When Al₄GeO₈ (space group P2₁) is calculated with HSE06, the calculated least direct gap is 5.05 eV and the calculated band gap with spin-orbit coupling is 5.05 eV.

When Rb₄Pd₂PoSe₂S (space group Pmm2) is calculated with HSE06, the calculated least direct gap is 1.76 eV.

When InGeAsS (space group R3m) is calculated with HSE06, the calculated least direct gap is 1.48 eV.

We ran HSE06 on Sr2GeI2 (space group P21/m) and found that its calculated least direct gap is 0.59 eV.

When Ba₃CaRu₂O₉ (space group P6₃/mmc) is calculated with HSE06, the calculated least direct gap is 2.74 eV.

When lanthanum oxyiodide (space group P4/nmm) is calculated with HSE06, the calculated least direct gap is 4.59 eV and the calculated band gap with spin-orbit coupling is 4.24 eV. Experiment gives it an optical gap of 4.82 eV (powder, diffuse reflectance edge) and a band gap of 4.82 eV (powder, diffuse reflectance).

We ran HSE06 on RbZnAuTe₂ (space group Pbcm) and found that its calculated least direct gap is 2.57 eV, its calculated band gap with spin-orbit coupling is 2.06 eV, its density is 5.77 g/cm³ and its energy above competing phases is 30 meV/atom.

We ran HSE06 on ordered Hf₀.₇₅Zr₀.₂₅O₂ (space group I-42m) and found that its calculated least direct gap is 6.19 eV.